* RuNbN2 [P-6m2, no. 187]: AM05 E_f -0.12 eV/atom
* ordered Sn0.125Si0.875 [P-43m, no. 215]: PBEsol E_f 0.07 eV/atom
* rock-salt HfC [Fm-3m], +1% biaxial strain in the (110) plane, other dimensions held: PBEsol D(E) averaged from about 0.2 eV below to about 0.2 eV above E_F 0.146 states/eV per atom, intraband plasma frequency ω_p (isotropic average) 3.539 eV, orientation-averaged ρλ product 27.18 10⁻¹⁶ Ω m², E_strain 4.615 meV atom⁻¹, average in-plane stress (σ_xx + σ_yy)/2 (tensile > 0) 5.943 GPa
* Rb4Br3F [Pm-3m]: PET-OMAD-S (machine-learned potential) (remark: doubtful: the cell and its end members may not have kept one structure) mixing enthalpy with respect to Fm-3m RbF and Fm-3m RbBr 89.00 meV atom⁻¹
* MgPbSe2 [R-3m]: HSE06 calculated direct band gap 1.433 eV
* LiNO3 [R-3c, no. 167]: PBEsol average volume per atom 9.4 A^3/atom
* antifluorite Rb2S [Fm-3m, no. 225]: PBEsol ν_H 0.302, polycrystalline longitudinal elastic wave velocity v_l 3.084 km s⁻¹, polycrystalline shear wave velocity 1.641 km s⁻¹, Debye characteristic temperature from elastic data 162.8 K
* fluorite-type NbH2 [Fm-3m], +1.2% uniaxial strain along [001]: PET-OMat-S (machine-learned potential) average volume per atom 8.0 A^3/atom [observed: unstrained NbH2 (Fm-3m): volume 7.92 Å³/atom (diffraction)]
* PtAu [P4/mmm, no. 123]: LDA average volume per atom 15.7 A^3/atom
* NiRhAl2 [P4/mmm, no. 123]: PET-OMat-S (machine-learned potential) Voigt–Reuss–Hill shear modulus 73.53 GPa, VRH Young's modulus 193.1 GPa, single-crystal elastic constant C11 240.1 GPa, single-crystal elastic constant C12 125.3 GPa, single-crystal elastic constant C13 152.9 GPa, single-crystal elastic constant C33 208.6 GPa
* HfZrCAs [P4/mmm]: PBE lowest zone-center optical phonon frequency (negative if imaginary) -71.74 cm^-1
* Nb3W3Al2 [R32, no. 155]: PBEsol (remark: doubtful) electron-phonon resistivity at 300 K 107.1 μΩ-cm
* BaPbW2O8 [I-4, no. 82]: PBEsol calculated band-gap energy 3.58 eV
* rock-salt CaTe [Fm-3m]: PET-OMAD-S (machine-learned potential) average volume per atom 31.1 A^3/atom [observed: volume 31.93 Å³/atom (diffraction)]
* defect chalcopyrite ZnGa2S4: PBEsol calculated direct band gap 2.361 eV
* Föppl-structure LiO, -3% (11-20) biaxial strain: GW (G0W0@PBE) calculated band-gap energy 5.49 eV [observed: unstrained LiO (P63/mmc): optical gap 3.0 eV (powder, 295 K, UV/Vis diffuse reflectance)]
* ordered AlP0.5Sb0.5 [P3m1, no. 156], P = 0.5 GPa: r2SCAN+D4 average electron effective mass 0.19 m_0
* Li3Ga2 [R-3m, no. 166]: PBEsol electron-phonon resistivity at 300 K 11.6 μΩ-cm
* ordered Mg0.5Zn0.5O [P-6m2, no. 187], +2% (0001) biaxial strain: PET-MAD-S 1.6 (machine-learned potential) average volume per atom 11.4 A^3/atom
* rock-salt YS [Fm-3m]: PBEsol compression modulus 104 GPa [observed: bulk modulus 93 GPa (powder, high-pressure energy-dispersive XRD)]
* Sc3GaN4 [Cm]: PBEsol Voigt–Reuss–Hill shear modulus 63.23 GPa, VRH Young's modulus 167.2 GPa, highest zone-center phonon frequency of the computed cell 658.9 cm^-1, ν_H 0.322, polycrystalline longitudinal elastic wave velocity v_l 7.529 km s⁻¹, polycrystalline shear wave velocity 3.857 km s⁻¹
* TiMo2 [I4/mmm, no. 139]: PBEsol single-crystal elastic constant C13 127.8 GPa, single-crystal elastic constant C33 344.2 GPa, single-crystal elastic constant C44 73.23 GPa, intraband plasma frequency ω_p (isotropic average) 6.377 eV, free-carrier plasma energy in the ab plane 7.107 eV, c-axis Drude plasma frequency 4.580 eV
* CsRbH2 [P4/mmm]: LDA average volume per atom 26.5 A^3/atom
* Cd2ZnS2Se [I-4m2]: PBE0@PBE calculated direct band gap 2.672 eV